Compound; Space group; System; Theory; Remark; Result; experiment
Sn3Al2Ba; P6/mmm, No. 191; -; GGA-PBEsol; doubtful: it relaxed to a cell whose proportions differ from the given one's by over 8%; formation energy from the elements -0.18 eV atom⁻¹; -
ZnBeGe2Sb3P; P1, No. 1; -; PET-OMat-S (machine-learned potential); without LO-TO splitting; highest optical phonon frequency at Γ 525 cm-1; -
Rh2Sc3; P-3m1, No. 164; -; GGA-PBEsol; -; B0 111 GPa; -
Co6MgP4; P-6m2, No. 187; -; r²SCAN; -; electron-phonon resistivity at 300 K 63.5 micro-ohm cm; -
AlTi4C2Se; P-6m2, No. 187; on the lattice of Ti4GaC2Se; GGA-PBEsol; -; "ρph(300 K) in the ab plane 13.04 micro-ohm cm; phonon-limited resistivity along the c axis at 300 K 28.12 micro-ohm cm; dimensionless electron–phonon coupling λel-ph 0.126; 300 K electron mean free path 16.78 nm"; -
Ir3Ti2Li; P4/mmm, No. 123; -; r²SCAN; -; calculated electronic band gap 0.00 eV; -
LaCsS2; R-3m, No. 166; -; HSE; -; calculated min. direct gap 3.558 eV; -
ZrYPSe; R3m, No. 160; -; GGA-PBEsol; -; Debye temperature from elastic constants 378.5 K; -
V2S3 (divanadium trisulfide); R-3c, No. 167; at 6 GPa; r²SCAN; -; atomic volume 14.9 Å³/atom; -
TiGe; P21/m, No. 11; -; PET-MAD-S 1.6 (machine-learned potential); -; atomic volume 16.1 Å³/atom; -
ordered Cd0.25Hg0.75Se; Cm, No. 8; -; GGA-PBEsol; -; "highest phonon frequency at q = 0 for the cell used in the calculation 178.7 cm-1; enthalpy of mixing ΔH_mix from the P63mc end members CdSe and HgSe 2.626 meV atom⁻¹"; -
NbV3Ta2; R-3m, No. 166; -; revTPSS; -; formation energy from the elements -0.02 eV atom⁻¹; -
Ta4CN3; Pm; -; TM; -; atomic volume 11.8 Å³/atom; -
Al3AgY4; I4/mmm, No. 139; -; DFT-LDA; -; formation energy from the elements -0.42 eV atom⁻¹; -
SrZnPt2Sn; I-4m2; -; r²SCAN; -; atomic volume 21.5 Å³/atom; -
ilmenite NiTiO3; R-3; +3% uniaxial strain along [1-100]; PET-OMat-S (machine-learned potential); "not the ground state; without LO-TO splitting"; highest optical phonon frequency at Γ 675 cm-1; unstrained NiTiO3 (R-3): highest zone-centre phonon 705 cm⁻¹ (powder, Raman spectroscopy)
NbAs2 (niobium diarsenide); C2/m, No. 12; +1.5% biaxial strain in the (100) plane; PET-OMat-S (machine-learned potential); without LO-TO splitting; highest optical phonon frequency at Γ 260 cm-1; unstrained NbAs2 (monoclinic, C2/m): highest zone-centre phonon 300 cm⁻¹ (single crystal, 10 K, polarized Raman scattering)
ellisite (Tl3AsS3); R3m, No. 160; -; MS0; -; atomic volume 28.3 Å³/atom; volume 26.41 Å³/atom (diffraction)
ordered Ba0.25Sr0.75Si2; R32, No. 155; -; PET-OMAD-S (machine-learned potential); -; "GH 31.38 GPa; Young's modulus E in the Hill approximation 79.43 GPa; highest phonon frequency at q = 0 for the cell used in the calculation 406.4 cm-1; enthalpy of mixing ΔH_mix from the P4332 end members BaSi2 and SrSi2 0.178 meV atom⁻¹; Voigt-Reuss-Hill Poisson ratio ν_VRH 0.266; longitudinal sound velocity vl (polycrystalline) 5.146 km/s"; -
ScFe2CrN; P4/mmm, No. 123; -; HSE; doubtful; atomic volume 13.5 Å³/atom; -
MgGa2Se4; I-42m; -; LC-ωPBE; -; calculated min. direct gap 6.767 eV; MgGa2Se4 (defect chalcopyrite-like, tetragonal, I-4): band gap 2.96 eV (powder, 300 K, UV-Vis-NIR diffuse reflectance)
B3N2P; I-4m2, No. 119; -; GGA-PBEsol; -; formation energy from the elements -0.62 eV atom⁻¹; -
RhK2O2F; P-3m1, No. 164; -; HSE; without LO-TO splitting; highest optical phonon frequency at Γ 536 cm-1; -
rutile tin(IV) oxide; -; -3% biaxial strain in the (110) plane, other dimensions held; GGA-PBEsol; -; "strain energy Es 41.77 meV atom⁻¹; mean biaxial stress (tension positive) -19.21 GPa"; -
MgPb3S2Se2; R-3m, No. 166; -; TPSS; doubtful: the gap is so narrow that the bands may be inverted; harmonic mean of the directional hole effective masses 0.216 m_e; -
sanmartinite (zinc tungsten oxide); -; +1% uniaxial strain along [010]; MACE-MPA-0+D3(BJ) (machine-learned potential); -; atomic volume 11.4 Å³/atom; unstrained ZnWO4 (P2/c): volume 11.03 Å³/atom (diffraction)
CuMgCsSe2; Cmme, No. 67; -; HSE; -; calculated min. direct gap 3.347 eV; -
Al3Cu2; P-3m1, No. 164; -1% uniaxial strain along [11-20]; r²SCAN; -; atomic volume 14.5 Å³/atom; -
V2Nb2TiN5; P3m1, No. 156; -; GGA-PBEsol; without LO-TO splitting; highest optical phonon frequency at Γ 656 cm-1; -
orthorhombic SnWO4; -; +1.5% biaxial strain in the (100) plane; PET-OMAD-S (machine-learned potential); -; wavenumber of the lowest-lying optical phonon at the Brillouin zone centre (negative if imaginary) -36.40 cm-1; -
Ga2In2SSe3; Pm, No. 6; -; r2SCAN+D3(BJ); -; effective mass of electrons 0.17 m_e; -
ZrAgCd2; P4/mmm; -; GGA-PBEsol; -; B0 98 GPa; -